Calculated properties

Task: estimate the MN12-SX result for K2MgCl2I2 in I4/mmm, tetragonal (at 0.5 GPa).
Answer: computed minimum direct energy gap 4.856 eV and median optical transition energy 9.162 eV

Task: estimate the optB86b-vdW result for Sn7Ge5 in Cm, monoclinic.
Answer: density of states within about 0.4 eV of the Fermi energy 0.416 states/eV per atom

Q: What does r2SCAN give for WSiC2 in R3m, rhombohedral (+1.6% uniaxial strain along [1-100], other dimensions held)?
A: The average nearest-neighbor distance ⟨dNN⟩ is 1.940 Å, the shortest bond length from Si to its first coordination sphere is 1.880 Å and the longest center-to-vertex distance in the Si coordination polyhedron is 1.967 Å.

Q: What does PET-OMat-S (machine-learned potential) give for WPt2Cd in P4/mmm, tetragonal?
A: The K0 is 176 GPa.

Task: estimate the PBEsol result for RbAgHgS2 in I-4m2, tetragonal.
Answer: average volume per atom 24.2 A^3/atom

Q: What does r2SCAN give for cobalt monoboride in Pnma, orthorhombic?
A: The unit-cell edge length a is 5.116 Å, the lattice parameter b is 3.044 Å, the c is 3.886 Å, the density ρ is 7.654 g/cc, the average nearest-neighbor distance ⟨dNN⟩ is 1.951 Å and the shortest bond length from B to its first coordination sphere is 1.837 Å.
In the lab, it shows a = 5.247, b = 3.045, c = 3.954 Å (Guinier powder XRD, on the paper's own axes) and a density of 7.323 g/cm³ (X-ray).

Q: What does TASK give for LaZrSbO6 in P312 (remark: doubtful)?
A: The directional harmonic mean hole mass ⟨1/mh*⟩⁻¹ is 1.879 m₀.

Task: estimate the HSE06 result for cubic spinel cadmium indate (at 4 GPa).
Answer: computed bandgap energy 2.65 eV

Q: What does LDA give for AuCu2Li in I-4m2, tetragonal (+0.8% biaxial strain in the (110) plane)?
A: The density of states within about 0.2 eV of the Fermi energy is 0.263 states/eV per atom and the average Fermi velocity is 9.728 10⁵ m/s.

Q: What does LDA give for CaAuGe2 in Cmcm, orthorhombic (remark: doubtful: it includes the strain energy of another functional's geometry)?
A: The ΔHf is -0.51 eV atom⁻¹.

Task: estimate the PET-OMat-S (machine-learned potential) result for Cr2Os in Fd-3m.
Answer: average volume per atom 12.3 A^3/atom

Q: What does r2SCAN+rVV10 give for NbW3Se5Te3 in P3m1, trigonal (+3% uniaxial strain along [0001], other dimensions held)?
A: The density of states within about 0.4 eV of the Fermi energy is 0.253 states/eV per atom, the energy difference ΔE with respect to the unstrained lattice is 2.590 meV/atom and the uniaxial stress σ (positive in tension) is 1.099 GPa.